Calculated properties

[SG4] CaLaZnTaO6 in Cm (remark: doubtful): harmonic mean of the directional hole effective masses = 0.710 m_e
[DFT (LDA)] Mg4SnC2Sb in P-6m2: V/N = 17.3 Å3/atom
[r2SCAN+SOC] La4Mg3Ga in R-3m, pressure: 2 GPa: calculated bandgap = 0.00 eV
[r2SCAN+SOC] KTlI2 in R3m, +3% axial strain in the [11-20] direction: calculated direct band gap = 2.939 eV
[DFT (r2SCAN)] MnPt2 in Immm (remark: not the ground state): calculated bandgap = 0.00 eV
[r2SCAN-L] Fe2NiGa in F-43m, on the lattice of Fe2NiSi: magnetic moment per atom = 1.22 Bohr magnetons per atom [measured: unstrained Fe2NiGa (inverse Heusler, Hg2CuTi type, F-43m): saturation moment per atom 1.222 μB (SQUID magnetometry)]
[r2SCAN+D3(BJ)-ATM] Cd4STe3 in Pmm2: enthalpy of formation = -0.59 eV/atom
[LC-ωPBE] BaMg2P2 in Fddd: calculated bandgap = 5.84 eV
[hybrid DFT (HSE06)] La3AuCu2 in P4/mmm (remark: doubtful): electronic DOS in a window of about ±0.2 eV centered on the Fermi energy = 0.705 states/eV per atom
[DFT (LDA)] Ca3Ta2O8 in R-3m: CBM effective mass = 0.45 m_e
[DFT (r2SCAN)] Cu2InAlSe4 in I-42m: CBM effective mass = 0.09 m_e
[LDA (VWN)] Sc3In in P6_3/mmc, in the unit cell of Ti3In: electronic DOS in a window of about ±0.2 eV centered on the Fermi energy = 1.657 states/eV per atom
[PET-OMAD-S+D3(BJ) (machine-learned potential)] NaMgBi in F-43m: Hill shear modulus = 17.33 GPa, Young's modulus (Voigt–Reuss–Hill average) = 43.78 GPa, C11 = 52.00 GPa, C12 = 20.23 GPa, C44 = 18.37 GPa, Poisson's ratio from the Hill-averaged bulk and shear moduli = 0.263
[DFT (PBEsol)] Ca4PSbO in I4mm: bulk modulus B = 56 GPa
[PET-MAD-S 1.6 (machine-learned potential)] YZrIn4 in F-43m: bulk modulus B = 71 GPa
[HISS] BaScAs in P4/nmm: calculated bandgap = 0.00 eV
[hybrid DFT (HSE06)] Mg4AsSe2Cl in I4/mmm: crystallographic density D_x = 3.670 g/cc, mean nearest-neighbour distance = 2.648 Å, lattice constant a = 5.369 Å, c = 11.48 Å, mean Mg–neighbor distance (6 nearest neighbors) = 2.751 Å
[hybrid DFT (HSE06)] Ca2YSe3 in C2/m: electronic DOS in a window of about ±0.4 eV centered on the Fermi energy = 0.212 states/eV per atom
[DFT (PBEsol)] LiGaSSe in I2_12_12_1: CBM effective mass = 0.28 m_e
[hybrid DFT (HSE06)] Ba2BiInS5 in Cmc21: calculated bandgap = 2.32 eV [measured: optical gap 1.55 eV (powder, 298 K, diffuse reflectance)]
[DFT (r2SCAN)] Ta2V3Cr in R-3m: calculated bandgap = 0.00 eV
[MS1] NaZnP in P-6m2 (remark: doubtful): CBM effective mass = 0.42 m_e
[DFT (r2SCAN)] Ge3Si2 in I4_1/amd: enthalpy of formation = 0.01 eV/atom
[DFT (r2SCAN)] Nb2C in P-3m1, +2.4% biaxial strain in the (10-10) plane, other dimensions held: electronic DOS in a window of about ±0.2 eV centered on the Fermi energy = 0.317 states/eV per atom, average Fermi velocity = 3.394 10⁵ m/s, strain energy = 26.61 meV per atom, mean biaxial stress (tension positive) = 11.80 GPa
[DFT (LDA)] In2STe2 in I41md: V/N = 38.7 Å3/atom
[rev-vdW-DF2] W2S3Se in P3m1: V/N = 18.6 Å3/atom
[DFT (LDA)] CaC2 in P4_2/mnm: V/N = 16.2 Å3/atom [measured: CaC2 (P-1): volume 16.32 Å³/atom (diffraction)]
[PET-MAD-S 1.6 (machine-learned potential)] Sr4Te3 in R-3m, +2% uniaxial strain along [11-20], other dimensions held (remark: without LO-TO splitting): maximum zone-center phonon frequency (no LO-TO splitting) = 159 1/cm
[r2SCAN+D3(BJ)-ATM] Sr6Bi3I2Br in C2/m: harmonic mean of the directional hole effective masses = 0.437 m_e, largest normal-mode wavenumber at the simulation cell's Brillouin-zone center = 136.1 1/cm, energy of mixing ΔE_mix (reference states: Sr2BiI and Sr2BiBr, both in space group R-3m) = 4.538 meV per atom
[DFT (PBEsol)] Cd5S4Se in I-4: calculated direct band gap = 0.893 eV
[SevenNet-0 (machine-learned potential)] In4PSb3 in P3m1 (remark: without LO-TO splitting): maximum zone-center phonon frequency (no LO-TO splitting) = 283 1/cm
[r2SCAN+rVV10] Pt3Si in Pm-3m: electronic DOS in a window of about ±0.2 eV centered on the Fermi energy = 0.346 states/eV per atom, average Fermi velocity = 3.473 10⁵ m/s, ħω_p (directional average) = 2.893 eV, ρ_0λ averaged over transport directions = 22.88 10⁻¹⁶ Ω m²